Hf6FeTe2 [P-62m] / r2SCAN / calculated band gap: 0.00 eV
hexagonal close-packed barium / r2SCAN / calculated band gap: 0.00 eV [experimental value: Ba (bcc, Im-3m): band gap 0 eV (a metal, no gap)]
SnO [P21/c] / HSE06 / calculated band gap: 1.72 eV [experimental value: SnO (P4/nmm): band gap 0.7 eV]
yttrium zinc germanide YZn₄Ge₂ [Pbam, No. 55] / r2SCAN / calculated band gap: 0.00 eV
quaternary Heusler VCoRuSi / r2SCAN / calculated band gap: 0.00 eV
zincblende calcium telluride / r2SCAN+rVV10 / calculated band gap: 3.30 eV [experimental value: CaTe (Fm-3m): optical gap 4.1 eV]
aluminum tantalum vanadium oxide Al₆TaV₃O₁₆ [P1̄, No. 2] / HSE06 / calculated band gap: 2.98 eV
scandium rhodium oxide Sc₃RhO₆ [R3, No. 146] / HSE06 / calculated band gap: 3.86 eV
iron indium oxide FeInO₃ [Pnma, No. 62] / HSE06 / calculated band gap: 2.99 eV
radium bismuth oxide Ra₆Bi₂O₁₁ [I4̄, No. 82] / HSE06 / calculated band gap: 2.01 eV
bismuth manganese oxide Bi₂MnO₄ [P2₁/c, No. 14] / HSE06 / calculated band gap: 2.46 eV
Zn3BN3 [P63/m] / r2SCAN / calculated band gap: 1.56 eV
PtIn2Se5 [I-4m2] / r2SCAN+rVV10 / calculated band gap: 0.98 eV
La₃HfPt₄PbBi₃ [P4̄3m, No. 215] / r2SCAN / calculated band gap: 0.00 eV
indium vanadium telluride InVTe₃ [P2₁/m, No. 11] / HSE06+D3 / calculated band gap: 0.42 eV
hafnium vanadium manganese hydride Hf₂V₃MnH₂ [C2/m, No. 12] / r2SCAN / calculated band gap: 0.00 eV
zirconium tungsten oxide Zr₃W₂O₁₀ [P2₁/c, No. 14] / HSE06 / calculated band gap: 0.31 eV
ordered GaAs₀.₆P₀.₄ [C2, No. 5] / HSE06 / calculated band gap: 1.84 eV [experimental value: GaAs0.6P0.4 (alloy, F-43m): band gap 1.91 eV (300 K)]
Si₃O₄ [P2, No. 3] / r2SCAN / calculated band gap: 0.84 eV
calcium titanate [R3c, No. 161] / HSE06 / calculated band gap: 4.39 eV [experimental value: CaTiO3 (Pnma): band gap 3.49 eV]
intermetallic CaMo₄Au₂ [Cmmm, No. 65] / r2SCAN / calculated band gap: 0.00 eV
Sr₃Fe₂O₅F₂ [I4/mmm, No. 139] / HSE06 / calculated band gap: 3.65 eV
Ca₂FeGeO₆ [P2₁/c, No. 14] / HSE06 / calculated band gap: 1.53 eV
MgNb2N4 [C2/m] / r2SCAN / calculated band gap: 1.47 eV